First-principles data

Calculations on cadmium metagermanate (CdGeO₃) (R3̄c, no. 167) (ε_biax = +2% in the (0001) plane) with DFT-r2SCAN yield a calculated minimum direct band gap of 1.430 eV.
With mBJ, we obtain for cuprous chromite (CuCrO₂) (C2/m, no. 12) (at 10 GPa) a maximum spin magnetic moment on a single atom of 2.680 μ_B. Experimentally, CuCrO2 (R-3m) at ambient pressure has an ordered moment of 2.8 μB (single crystal, for Cr, 5 K, neutron diffraction).
With r²SCAN+D3(BJ), we obtain for monoclinic tantalum ditelluride (C2/m, no. 12) an average DOS within approximately ±0.2 eV of the Fermi level of 0.363 states/eV per atom.
Calculations on Zn₂Ta (P6₃/mmc, no. 194) (ε_biax = +2% in the (0001) plane) with DFT-PBE yield an average DOS within approximately ±0.4 eV of the Fermi level of 0.506 states/eV per atom, a strain-induced change in total energy of 9.975 meV per atom and a direction-averaged in-plane stress σip (positive for tension) of 5.396 GPa.
With MACE-MPA-0 (machine-learned potential), we obtain for ScMg₂ (P6₃/mmc, no. 194) a cell volume per atom of 24 A^3/atom.
With DFT (LDA), we obtain for niobium(V) oxide (Nb₂O₅) (Pbam, no. 55) a calculated Eg of 2.4 eV. In the lab, Nb2O5 (phase not stated) shows a band gap of 3.48 eV.
With revPBE, we obtain for TaNbVN3 (P3m1) (-1.5% uniaxial strain along [0001]) an average DOS within approximately ±0.2 eV of the Fermi level of 0.138 states/eV per atom.
With DFT (LDA), we obtain for AgSbSSe (R3m, no. 160) (remark: without LO-TO splitting) an ω_max(Γ) of 347 cm-1.
With DFT-r2SCAN, we obtain for NbTaO₅ (P2/m, no. 10) a unit-cell parameter a of 6.219 angstrom, a lattice constant b of 3.787 angstrom, a unit cell dimension c of 7.341 angstrom, a D_calc of 6.797 g/cm^3, a mean NN distance of 1.952 angstrom and a β (conventional cell) of 90.42 deg.
Calculations on PbCu₂O₂ (C2/c, no. 15) with SevenNet-0 (machine-learned potential) yield a cell volume per atom of 15 A^3/atom. Experimentally, it has a volume of 15.08 Å³/atom (diffraction).
Calculations on ThCr2Si2-type Pd₂BaAs₂ (I4/mmm, no. 139) with DFT-r2SCAN yield a formation enthalpy of -0.8 eV atom⁻¹.
Calculations on B2 NiAl (Pm-3m) with DFT-PBE yield an average DOS within approximately ±0.2 eV of the Fermi level of 0.420 states/eV per atom and an average electron speed at the Fermi level of 7.333 10⁵ m/s.
Calculations on AlIn₂As₂Sb (Imm2, no. 44) with DFT-PBE (remark: doubtful: it includes the strain energy of another functional's geometry) yield a formation enthalpy of -0.2 eV atom⁻¹.
Calculations on TiCuLi₂NaSe₄ (P4̄2m, no. 111) with PET-OMat-S (machine-learned potential) yield a cell volume per atom of 25 A^3/atom.
With MACE-MPA-0 (machine-learned potential), we obtain for LuLaRb₂S₄ (C2/m, no. 12) a formation enthalpy of -1.9 eV atom⁻¹.
With DFT (LDA), we obtain for Co₃Fe (P4/mmm, no. 123) a net magnetic moment μ of 1.8 μB/atom.